Calculated properties

With r2SCAN meta-GGA, we obtain for FeO [P4/nmm] a maximum local magnetic moment of 3.47 Bohr magnetons, a magnetization of 0.00 T, an absolute value of the spin polarization at EF of 0.0 % and an energy change from FM to the most stable non-FM ordering of -20.8 meV per magnetic atom. Experimentally, FeO (Fm-3m) has an ordered moment of 4.03 μB (for Fe, for the composition Fe₀.₉₉O, at 8 K, by neutron diffraction, on a powder).